First-principles data

| crystal | space group | case | measured | functional | remark | formation energy [eV per atom] |
|---|---|---|---|---|---|---|
| Sn3S2Te2Se2 | - | sheet | - | PBE+D3 | doubtful: it includes the strain energy of another functional's geometry | -0.2 |
| NiAs-type PtSb | P6₃/mmc | - | formation enthalpy -105 kJ/mol (298.15 K, direct synthesis calorimetry) | vdW-DF-C09 | doubtful: it includes the strain energy of another functional's geometry | -0.2 |
| In₆SSe₅ | Cm | two-dimensional (2D) nanosheet, 1 layer | - | r2SCAN+rVV10 | doubtful: it includes the strain energy of another functional's geometry | -0.6 |
| CdCl₃Cs₂F | I4mm | - | - | SevenNet-l3i5 (machine-learned potential) | - | -1.9 |
| CGe₄Si₃ | Cm | - | - | PET-OMat-S (machine-learned potential) | - | 0.3 |
| BiCdIS₂ | C2/m | - | - | r2SCAN+rVV10 | doubtful: it includes the strain energy of another functional's geometry | -0.7 |
| CN₂Nb₆ | P3̄1m | - | - | PBE | - | -0.8 |
| Ag₃Ga₃Ta₂ | P4̄m2 | - | - | LDA | doubtful: it includes the strain energy of another functional's geometry | 0.2 |
| BaZrAl4Si4 | P2/m | - | - | MACE-MPA-0 (machine-learned potential) | - | -0.2 |
| rhombohedral Bi2Se3 | R-3m | - | formation enthalpy -33.45 kcal/mol (298 K, thermochemical measurement) | LDA | - | -0.4 |
| Se₄SnTi | P2/m | two-dimensional (2D) nanosheet, 1 layer | - | r2SCAN+SOC | doubtful: it includes the strain energy of another functional's geometry | -0.8 |
| Al₂As₅GaIn₂ | R3m | - | - | PET-OMAD-S+D3(BJ) (machine-learned potential) | - | -0.2 |